DFT results

According to DFT-LDA, BInPSb in No. 156 (remark: doubtful: the gap is so narrow that the bands may be inverted) has a hole conductivity effective mass (directional harmonic mean) of 0.199 m_e.

At the GGA-PBEsol level, half-Heusler NiSbSc (remark: doubtful: the gap is so narrow that the bands may be inverted) shows a hole conductivity effective mass (directional harmonic mean) of 0.355 m_e.

According to GGA-PBEsol, BGaPSb in No. 156 (+3% biaxial strain in the (0001) plane, other dimensions held) has a hole conductivity effective mass (directional harmonic mean) of 0.206 m_e, an E_strained − E_unstrained of 23.73 meV per atom and a half-trace of the in-plane stress tensor (compression negative) of 6.252 GPa.

At the r²SCAN level, ClCs4F3 in No. 221 shows a hole conductivity effective mass (directional harmonic mean) of 1.617 m_e.

At the DFT-LDA level, 3C-silicon carbide in No. 216 (+4.5% biaxial strain in the (110) plane, other dimensions held) shows a hole conductivity effective mass (directional harmonic mean) of 0.514 m_e, an E_strained − E_unstrained of 70.88 meV per atom and a half-trace of the in-plane stress tensor (compression negative) of 22.82 GPa. As measured, unstrained SiC (3C, F-43m) has a hole mass of 0.45 m_e.

According to PBEsol+D3(BJ), ordered Na1.25Li0.75Te in No. 215 has a hole conductivity effective mass (directional harmonic mean) of 0.573 m_e, a shear modulus (VRH average) of 11.79 GPa, a Hill Young's modulus E_H of 30.57 GPa, a highest Γ-point phonon frequency of the simulation cell of 305.4 1/cm, an alloy formation enthalpy from the Fm-3m parent compounds Li2Te and Na2Te of 37.92 meV per atom and a Poisson's ratio (Hill) of 0.296.

At the RPBE+D3+SOC level, rocksalt magnesium selenide (+3% uniaxial strain along [110]) shows a hole conductivity effective mass (directional harmonic mean) of 0.339 m_e, an E_strained − E_unstrained of 5.832 meV per atom and a σ_uniaxial (tensile > 0) of 2.991 GPa.

At the GGA-PBEsol level, zinc-blende CdTe in F-43m (-0.5% biaxial strain in the (110) plane) shows a hole conductivity effective mass (directional harmonic mean) of 0.135 m_e, a shear modulus (VRH average) of 14.00 GPa, a Hill Young's modulus E_H of 37.87 GPa, an E_strained − E_unstrained of 0.373 meV per atom and a half-trace of the in-plane stress tensor (compression negative) of -0.310 GPa. In the lab, unstrained CdTe (F-43m) shows a hole mass of 0.72 mₑ (of the heavy hole) and a shear modulus of 13.9 GPa (polycrystal). In the lab, unstrained CdTe (cubic, F-43m) shows a Young's modulus of 36.52 GPa.

According to r²SCAN, cubic spinel zinc silicate has a hole conductivity effective mass (directional harmonic mean) of 1.137 m_e.

According to DFT-LDA, wurtzite zinc(II) selenide in No. 186 has a hole conductivity effective mass (directional harmonic mean) of 0.238 m_e. In experiments on ZnSe (F-43m), the hole mass is 0.6 m_e (density-of-states).

According to GGA-PBEsol, copper(I) oxide (Cu2O) in No. 224 (at 4 GPa) has a hole conductivity effective mass (directional harmonic mean) of 0.306 m_e, a C11 of 156.1 GPa, a C12 of 145.0 GPa and a C44 of 0.22 GPa. Experimentally, Cu2O (Pn-3m) at ambient pressure has a hole mass of 0.58 m_e (cyclotron resonance) and a C44 of 10.9 GPa (4 K, ultrasonic pulse echo). Experimentally, Cu2O (cuprite, Pn-3m) at ambient pressure has a C12 of 108.6 GPa (293 K). Experimentally, Cu2O (cuprite, simple cubic, Pn-3m) at ambient pressure has a C11 of 121 GPa (quoted earlier experiment).

According to DFT-LDA, zinc(II) oxide (ZnO) (+1.2% biaxial strain in the (0001) plane) has a hole conductivity effective mass (directional harmonic mean) of 0.433 m_e, an E_strained − E_unstrained of 2.156 meV per atom and a half-trace of the in-plane stress tensor (compression negative) of 2.746 GPa. In experiments on unstrained ZnO (wurtzite, P63mc), the hole mass is 0.59 m_e.

At the revPBE+D3(BJ) level, Al3PSb2 in No. 119 (+2.25% shear strain between [001] and [100]) shows a hole conductivity effective mass (directional harmonic mean) of 0.219 m_e.

According to GGA-PBEsol, ordered In0.5Al0.5P in No. 115 (+0.8% biaxial strain in the (100) plane) has a hole conductivity effective mass (directional harmonic mean) of 0.242 m_e, a shear modulus (VRH average) of 38.05 GPa, a Hill Young's modulus E_H of 97.24 GPa, an E_strained − E_unstrained of 1.342 meV per atom and a half-trace of the in-plane stress tensor (compression negative) of 1.179 GPa.

According to PBEsol+D3(BJ), indium(III) phosphide (InP) (at 2 GPa) has a hole conductivity effective mass (directional harmonic mean) of 0.149 m_e. Measurements on InP (F-43m) at ambient pressure find a hole mass of 0.64 m_e.

At the GGA-PBE level, zincblende boron arsenide shows a hole conductivity effective mass (directional harmonic mean) of 0.231 m_e.

At the mBJ level, sodium selenide (Na2Se) in No. 225 (on the lattice of Na2S) shows a hole conductivity effective mass (directional harmonic mean) of 1.367 m_e.

At the r²SCAN level, ordered Sn0.5Si0.5O2 in No. 65 shows a hole conductivity effective mass (directional harmonic mean) of 1.371 m_e.

According to PBE+D3(BJ), BaMg2P2 in No. 164 has a hole conductivity effective mass (directional harmonic mean) of 0.340 m_e.

According to GGA-PBEsol, rutile-type silicon dioxide (at 4 GPa) has a hole conductivity effective mass (directional harmonic mean) of 1.212 m_e, a shear modulus (VRH average) of 215.4 GPa, a Hill Young's modulus E_H of 525.5 GPa, a C11 of 443.8 GPa and a C12 of 225.2 GPa. In the lab, SiO2 (P42/mnm) at ambient pressure shows a C11 of 455 GPa (single crystal, Brillouin scattering). In the lab, SiO2 (stishovite (rutile structure), P42/mnm) at ambient pressure shows a shear modulus of 220 GPa (298 K, isotropic average) and a C12 of 211 GPa (298 K). In the lab, SiO2 (stishovite, P42/mnm) shows a Young's modulus of 536.16 GPa (298 K, isotropic aggregate average from single-crystal elastic constants).

At the PBE+D3(BJ) level, AlAs2B in No. 115 (+2% biaxial strain in the (001) plane, other dimensions held) shows a hole conductivity effective mass (directional harmonic mean) of 0.211 m_e, an E_strained − E_unstrained of 8.780 meV per atom and a half-trace of the in-plane stress tensor (compression negative) of 3.719 GPa.

According to r²SCAN, Be2CaP2 in No. 164 has a hole conductivity effective mass (directional harmonic mean) of 0.280 m_e.

According to GGA-PBEsol, zincblende aluminium phosphide in No. 216 has a hole conductivity effective mass (directional harmonic mean) of 0.345 m_e.

At the DFT-LDA level, tetragonal PTO in No. 99 (at 10 GPa) (remark: doubtful) shows a hole conductivity effective mass (directional harmonic mean) of 0.391 m_e.